{"compound": "cubic CsClO₄(210) surface", "method": "r²SCAN", "surface energy [J/m^2]": 0.1}
{"compound": "Y2PbTe", "space_group": "R-3m", "method": "r²SCAN+rVV10", "bulk modulus K [GPa]": 58}
{"compound": "Zn5Se4S", "space_group": "I-4", "observed": "ZnS0.2Se0.8 (P63mc): band gap 2.84 eV (nanostructure, UV-vis absorption edge)", "method": "evGW0 from r²SCAN", "evGW0 direct band gap [eV]": 3.08}
{"compound": "FeCo₃Ge", "space_group": "R3m, No. 160", "method": "r²SCAN", "crystal density [g/cm^3]": 8.82, "decomposition energy ΔEd (compound minus competing phases) [meV per atom]": 80, "energy of cohesion [eV per atom]": 4.63, "DOS at EF [per eV per atom]": 0.55}
{"compound": "Sr2Ga2O5", "space_group": "Ima2", "method": "HSE", "calculated minimum vertical gap between the valence and conduction bands [eV]": 3.43}
{"compound": "KBaCu", "space_group": "P-3m1, No. 164", "method": "r²SCAN", "formation energy from the elements [eV per atom]": 0.0}
{"compound": "Mo3B2", "space_group": "P4/mbm", "system": "(301) surface", "method": "r²SCAN", "surface energy [J/m^2]": 3.1}
{"compound": "ZrGe2O6", "space_group": "P42/mnm", "method": "HSE", "calculated minimum vertical gap between the valence and conduction bands [eV]": 4.45}
{"compound": "RuRh", "space_group": "P-6m2, No. 187", "method": "r²SCAN", "crystal density [g/cm^3]": 12.46, "decomposition energy ΔEd (compound minus competing phases) [meV per atom]": 40, "energy of cohesion [eV per atom]": 5.84, "DOS at EF [per eV per atom]": 1.05}
{"compound": "Dy3Fe2Si3", "space_group": "Cmcm", "method": "r²SCAN", "formation energy from the elements [eV per atom]": -0.6}
{"compound": "MgBeSi₂P₄", "space_group": "I-4, No. 82", "method": "r²SCAN", "optical dielectric constant calculated with r2SCAN": 8.33}
{"compound": "SnTe₂", "space_group": "P-3m1, No. 164", "method": "rev-vdW-DF2", "formation energy from the elements [eV per atom]": -0.1}
{"compound": "RbZn₄P₃", "space_group": "P4/mmm, No. 123", "method": "LAK", "calculated minimum vertical gap between the valence and conduction bands [eV]": 0.78, "calculated band gap with SOC [eV]": 0.77}
{"compound": "MgAu₇Al₂(114) surface", "space_group": "I4/mmm, No. 139", "method": "r²SCAN", "surface energy [J/m^2]": 0.9}
{"compound": "Nb₂TeSe₂", "space_group": "P2₁/m, No. 11", "method": "r²SCAN", "magnetic moment [μB/atom]": 0.0}
{"compound": "Ti₃TaN", "space_group": "Pm-3m, No. 221", "method": "r²SCAN", "bulk modulus K [GPa]": 188}
{"compound": "rock-salt MgS", "space_group": "Fm-3m", "observed": "cohesive energy 739 kJ/mol (heats of formation)", "method": "diffusion Monte Carlo on cohesion (with LDA's fixed nodes)", "cohesive energy E_coh from diffusion quantum Monte Carlo [eV per atom]": 3.92}
{"compound": "Bi₂SeS₂(100) surface", "space_group": "Pnma, No. 62", "method": "r²SCAN+rVV10", "IP [eV]": 5.6}
{"compound": "PtSi₃P₂(01-1) surface", "space_group": "P1, No. 1", "method": "r²SCAN", "remark": "may be polar", "surface energy [J/m^2]": 1.4}
{"compound": "LaNiGa", "space_group": "P21/c", "system": "(011) surface, no spin", "method": "r²SCAN", "vacuum work function [eV]": 2.6}
{"compound": "MgAl₂Te₄", "space_group": "I-4, No. 82", "method": "derived from diffusion Monte Carlo on cohesion (with LDA's fixed nodes) and from the RPA on formation and cohesion (on r²SCAN's orbitals)", "RPA underestimation of the cohesive energy [eV per atom]": 0.23}
{"compound": "Bi7Ta3O18", "space_group": "P1", "system": "(010) surface", "method": "r²SCAN", "surface energy [J/m^2]": 0.8}
{"compound": "As₂S₅", "space_group": "Fdd2, No. 43", "method": "r²SCAN+rVV10", "crystal density [g/cm^3]": 2.67, "decomposition energy ΔEd (compound minus competing phases) [meV per atom]": 65, "energy of cohesion [eV per atom]": 3.13}
{"compound": "Ca₃ScAl₈", "space_group": "P-4m2, No. 115", "method": "r²SCAN", "magnetic moment [μB/atom]": 0.0}